Simulation summary

Task: estimate the MACE-MPA-0 (machine-learned potential) result for half-Heusler DyNiSb.
Answer: mean atomic volume 21.5 Å3/atom
Experimentally, it has a volume of 20.92 Å³/atom (diffraction).

Task: estimate the r²SCAN result for Mg$_{6}$ZnO$_{7}$ (R$\bar{3}$m, no. 166) (-1% [11$\bar{2}$0] uniaxial strain).
Answer: hole conductivity effective mass (directional harmonic mean) 1.563 m0, strain energy E$_{s}$ 0.927 meV per atom and tension-positive uniaxial stress -3.205 GPa

Q: What does PBEsol give for Fe2CoPt (Pmmm)?
A: The average DOS within approximately ±0.2 eV of the Fermi level is 1.088 states/eV per atom, the average electron speed at the Fermi level is 2.867 10⁵ m/s, the spin polarisation in the vicinity of the Fermi level is -52.44 % and the largest local spin magnetic moment μ$_{spin}$ is 2.655 μ_B.

Task: estimate the PBE result for HfSnSi$_{4}$Ge$_{6}$ (C222, no. 21).
Answer: theoretical density 4.795 g/cc, average nearest-neighbour interatomic distance 2.473 Å, lattice parameter a 5.640 Å, b 18.41 Å, unit-cell parameter c 5.638 Å and avg. NN distance at the Hf site (4 neighbors) 2.639 Å

Q: What does optB88-vdW give for NbSnS$_{4}$ (P2/m, no. 10) (ε = -2.25% along [010], all other strain components zero)?
A: The average DOS within approximately ±0.2 eV of the Fermi level is 0.408 states/eV per atom.

Q: What does PBEsol give for HgZn$_{3}$S$_{4}$ (P3m1, no. 156) ((10$\bar{1}$0) in-plane biaxial strain of -2%)?
A: The mean atomic volume is 20.2 Å3/atom.

Q: What does LDA give for Bi$_{3}$TiAl$_{2}$O$_{9}$ (P4/mmm, no. 123) (remark: doubtful)?
A: The average DOS within approximately ±0.4 eV of the Fermi level is 0.177 states/eV per atom.

Task: estimate the PBE result for Pb$_{5}$SnS$_{4}$Se$_{2}$ (C2/m, no. 12) (remark: doubtful: the gap is so narrow that the bands may be inverted).
Answer: effective mass of electrons 0.13 m0